Computed values

Calculations on Te6O11Br2 (No. 63) with DFT (r2SCAN) yield a lattice constant a of 11.99 Å, a lattice constant b of 6.954 Å, a lattice constant c of 15.69 Å, a density of 5.594 g/cm³, a mean distance to the nearest neighbour of 2.036 Å and a shortest distance from O to its first shell of neighbours of 1.901 Å. Experimentally, Te6O11Br2 (Cmcm) has a = 11.816, b = 6.88, c = 15.823 Å (diffraction, on the paper's own axes).
With DFT (PBEsol), we obtain for Ca2CoAg (P4/mmm) (-2% biaxial strain in the (001) plane) a lattice constant a of 3.372 Å, a lattice constant c of 7.371 Å, a density of 4.892 g/cm³, a mean distance to the nearest neighbour of 2.955 Å, a shortest distance from Ag to its first shell of neighbours of 3.144 Å and a longest distance from Ag to its first shell of neighbours of 3.686 Å.
Calculations on ZnB4Sn (No. 47) (at 4 GPa) with DFT (PBEsol) yield a lattice constant a of 3.074 Å, a lattice constant b of 3.701 Å, a lattice constant c of 5.335 Å, a density of 6.219 g/cm³, a mean distance to the nearest neighbour of 2.019 Å and a shortest distance from Sn to its first shell of neighbours of 2.576 Å.
Calculations on Ba2CoMoO6 (Fm-3m) (at 5 GPa) with DFT (r2SCAN) yield a lattice constant a of 7.972 Å, a density of 6.889 g/cm³, a mean distance to the nearest neighbour of 2.119 Å, a shortest distance from O to its first shell of neighbours of 1.928 Å, a longest distance from O to its first shell of neighbours of 2.058 Å and a change in volume of -3.129 %. In the lab, Ba2CoMoO6 (Fm-3m) at ambient pressure shows a = 8.086 Å.
With DFT (PBE), we obtain for Sr2ZnS3 (No. 62) (+1.2% biaxial strain in the (001) plane) a lattice constant a of 8.638 Å, a lattice constant b of 4.143 Å, a lattice constant c of 16.36 Å, a density of 3.821 g/cm³, a mean distance to the nearest neighbour of 2.580 Å and a shortest distance from S to its first shell of neighbours of 2.337 Å. Experimentally, Sr2ZnS3 (Pnma) has a = 8.458, b = 4.069, c = 16.401 Å (powder, on the paper's own axes).
With DFT (r2SCAN), we obtain for tetragonal InTe (No. 140) a lattice constant a of 8.601 Å, a lattice constant c of 7.211 Å, a density of 6.037 g/cm³, a mean distance to the nearest neighbour of 3.025 Å, a shortest distance from In to its first shell of neighbours of 2.832 Å and a longest distance from In to its first shell of neighbours of 3.637 Å. In the lab, it shows a = 8.42, c = 7.12 Å (TlSe type (B37)) and a density of 6.29 g/cm³ (298 K).
Calculations on Ta2Nb2CN3 (No. 187) with DFT (PBE) yield a lattice constant a of 3.096 Å, a lattice constant c of 10.66 Å, a density of 11.29 g/cm³, a mean distance to the nearest neighbour of 2.209 Å, a shortest distance from Ta to its first shell of neighbours of 2.185 Å and a longest distance from Ta to its first shell of neighbours of 2.273 Å.
Calculations on SnSi4Ge5 (No. 160) (-2% biaxial strain in the (0001) plane) with DFT (PBE) yield a lattice constant a of 3.960 Å, a lattice constant c of 50.09 Å, a density of 4.352 g/cm³, a mean distance to the nearest neighbour of 2.431 Å, a shortest distance from Sn to its first shell of neighbours of 2.554 Å and a longest distance from Sn to its first shell of neighbours of 2.670 Å.
Calculations on AuCu2Sn3 (No. 8) (+1.5% biaxial strain in the (001) plane) with DFT (r2SCAN) yield a lattice constant a of 12.88 Å, a lattice constant b of 4.298 Å, a lattice constant c of 8.846 Å, a density of 9.223 g/cm³, a mean distance to the nearest neighbour of 2.624 Å and a shortest distance from Cu to its first shell of neighbours of 2.515 Å.
With DFT (PBEsol), we obtain for Mg2Zn3O5 (No. 119) a lattice constant a of 3.237 Å, a lattice constant c of 22.65 Å, a density of 4.545 g/cm³, a mean distance to the nearest neighbour of 1.972 Å, a shortest distance from Zn to its first shell of neighbours of 1.975 Å and a longest distance from Zn to its first shell of neighbours of 1.979 Å.
Calculations on Ge4SSeTe2 (No. 6) with rev-vdW-DF2 yield a lattice constant a of 4.556 Å, a lattice constant b of 3.991 Å, a lattice constant c of 11.15 Å, a density of 5.377 g/cm³, a mean distance to the nearest neighbour of 2.626 Å and a β of the conventional cell of 90.53 °.
With DFT (PBEsol), we obtain for Pb5STe4 (No. 139) (+2% biaxial strain in the (001) plane) a lattice constant a of 4.585 Å, a lattice constant c of 31.58 Å, a density of 7.894 g/cm³, a mean distance to the nearest neighbour of 3.100 Å, a shortest distance from Te to its first shell of neighbours of 3.145 Å and a longest distance from Te to its first shell of neighbours of 3.301 Å.
Calculations on TiMo2SiC4 (No. 156) (P3m1 order with 40% unlike pairs) with DFT (r2SCAN) yield a lattice constant a of 3.196 Å, a lattice constant c of 11.08 Å, a density of 5.353 g/cm³ and a mean distance to the nearest neighbour of 1.959 Å.
With DFT (PBE), we obtain for TaNbV2O10 (No. 6) (+2% uniaxial strain along [010]) a lattice constant a of 4.014 Å, a lattice constant b of 3.808 Å, a lattice constant c of 12.33 Å, a density of 4.720 g/cm³, a mean distance to the nearest neighbour of 1.796 Å and a shortest distance from Ta to its first shell of neighbours of 1.837 Å.
Calculations on Ca3Ga2O5Cl2 (No. 139) with PBE+D3(BJ) yield a lattice constant a of 3.829 Å, a lattice constant c of 23.14 Å, a density of 4.018 g/cm³ and a mean distance to the nearest neighbour of 2.221 Å.
Calculations on a 2D slab of TiTe2 with DFT (PBE) yield a lattice constant a of 3.750 Å, a mean distance to the nearest neighbour of 2.781 Å and a height between the outermost atoms of 3.490 Å.
Calculations on TaWMo2C4 (P-6m2) (+3% uniaxial strain along [1-100]) with DFT (PBEsol) yield a lattice constant a of 3.663 Å, a lattice constant c of 8.572 Å, a density of 10.37 g/cm³, a mean distance to the nearest neighbour of 2.081 Å, a shortest distance from Mo to its first shell of neighbours of 2.080 Å and a longest distance from Mo to its first shell of neighbours of 2.163 Å.
Calculations on BaSr2Ti3O9 (No. 164) (-1% biaxial strain in the (0001) plane) with DFT (PBE) yield a lattice constant a of 5.564 Å, a lattice constant c of 6.917 Å, a density of 5.373 g/cm³, a mean distance to the nearest neighbour of 2.136 Å, a shortest distance from O to its first shell of neighbours of 1.975 Å and a longest distance from O to its first shell of neighbours of 1.982 Å.
Calculations on Pb3SnTi2O9 (Cm) with DFT-LDA yield a lattice constant a of 9.797 Å, a lattice constant b of 5.554 Å, a lattice constant c of 6.842 Å, a density of 8.743 g/cm³, a mean distance to the nearest neighbour of 2.014 Å and a β of the conventional cell of 90.99 °.
With DFT (PBEsol), we obtain for Ga5Al3N8 (No. 8) (-2% uniaxial strain along [001]) a lattice constant a of 10.19 Å, a lattice constant b of 6.338 Å, a lattice constant c of 7.337 Å, a density of 5.142 g/cm³, a mean distance to the nearest neighbour of 1.907 Å and a shortest distance from Ga to its first shell of neighbours of 1.920 Å.
Calculations on luzonite Ga3AlAs4 with DFT (r2SCAN) yield a lattice constant a of 5.670 Å, a density of 4.881 g/cm³, a mean distance to the nearest neighbour of 2.454 Å, a shortest distance from Ga to its first shell of neighbours of 2.456 Å and a longest distance from Ga to its first shell of neighbours of 2.456 Å.
With DFT (PBE), we obtain for KCo2Hg9 (No. 191) (+1% uniaxial strain along [1-100]) a lattice constant a of 9.145 Å, a lattice constant c of 4.213 Å, a density of 10.77 g/cm³, a mean distance to the nearest neighbour of 2.875 Å, a shortest distance from Co to its first shell of neighbours of 2.628 Å and a longest distance from Co to its first shell of neighbours of 2.946 Å.
Calculations on W2MoGe2Si4 (No. 12) with DFT (r2SCAN) yield a lattice constant a of 12.15 Å, a lattice constant b of 4.592 Å, a lattice constant c of 4.582 Å, a density of 9.533 g/cm³, a mean distance to the nearest neighbour of 2.595 Å and a β of the conventional cell of 100.7 °.
Calculations on GeSiCSn (No. 25) (at 3 GPa) with DFT (PBEsol) yield a lattice constant a of 3.204 Å, a lattice constant b of 3.936 Å, a lattice constant c of 5.484 Å, a density of 5.556 g/cm³, a mean distance to the nearest neighbour of 2.093 Å and a shortest distance from C to its first shell of neighbours of 1.888 Å.
With DFT (PBE), we obtain for BaCdBiF (No. 129) a lattice constant a of 4.709 Å, a lattice constant c of 9.976 Å, a density of 7.171 g/cm³, a mean distance to the nearest neighbour of 2.878 Å, a shortest distance from Cd to its first shell of neighbours of 3.036 Å and a longest distance from Cd to its first shell of neighbours of 3.330 Å.
Calculations on L12 Ni3Si (at 10 GPa) with DFT (PBEsol) yield a lattice constant a of 3.417 Å, a density of 8.497 g/cm³, a mean distance to the nearest neighbour of 2.416 Å, a shortest distance from Si to its first shell of neighbours of 2.416 Å, a longest distance from Si to its first shell of neighbours of 2.416 Å and a change in volume of -3.748 %. Experimentally, Ni3Si (Cu3Au type, Pm-3m) at ambient pressure has a density of 7.905 g/cm³. Experimentally, Ni3Si (Pm-3m) at ambient pressure has a = 3.504 Å.
With DFT (PBEsol), we obtain for paraelectric LiTaO3 (at 12 GPa) a lattice constant a of 5.075 Å, a lattice constant c of 13.37 Å, a density of 7.879 g/cm³, a mean distance to the nearest neighbour of 1.886 Å, a shortest distance from Li to its first shell of neighbours of 1.868 Å and a longest distance from Li to its first shell of neighbours of 1.868 Å. When LiTaO3 (trigonal (3m), R3c) at ambient pressure is measured, the density is 7.46 g/cm³ (single crystal). When LiTaO3 (trigonal, R-3c) at ambient pressure is measured, a = 5.22, c = 13.763 Å.
Calculations on Bi3SbTe6 (No. 8) (+1% biaxial strain in the (100) plane) with PBE+D3(BJ) yield a lattice constant a of 20.06 Å, a lattice constant b of 4.400 Å, a lattice constant c of 7.629 Å, a density of 7.527 g/cm³, a mean distance to the nearest neighbour of 3.078 Å and a shortest distance from Bi to its first shell of neighbours of 3.064 Å.
With DFT (r2SCAN), we obtain for Mo5B2Si (I4/mcm) (-2.4% biaxial strain in the (001) plane) a lattice constant a of 5.877 Å, a lattice constant c of 11.36 Å, a density of 8.963 g/cm³, a mean distance to the nearest neighbour of 2.250 Å, a shortest distance from B to its first shell of neighbours of 1.939 Å and a longest distance from B to its first shell of neighbours of 2.392 Å. As measured, unstrained Mo5B2Si (Cr5B3 type (D8l), I4/mcm) has a = 6.01, c = 11.03 Å. As measured, unstrained Mo5B2Si (T2, tetragonal D8, I4/mcm) has a density of 8.8 g/cm³.
With DFT (PBEsol), we obtain for Ti2Nb2MoN5 (No. 8) a lattice constant a of 10.21 Å, a lattice constant b of 2.992 Å, a lattice constant c of 7.487 Å, a density of 7.510 g/cm³, a mean distance to the nearest neighbour of 2.105 Å and a β of the conventional cell of 120.1 °.
Calculations on GeBi2Sb2Te7 (P3m1) with rVV10 yield a lattice constant a of 4.418 Å, a lattice constant c of 24.10 Å, a density of 6.634 g/cm³ and a mean distance to the nearest neighbour of 3.095 Å.
With DFT (PBE), we obtain for Cr2Nb4Ge5 (No. 72) a lattice constant a of 8.048 Å, a lattice constant b of 16.81 Å and a lattice constant c of 5.095 Å.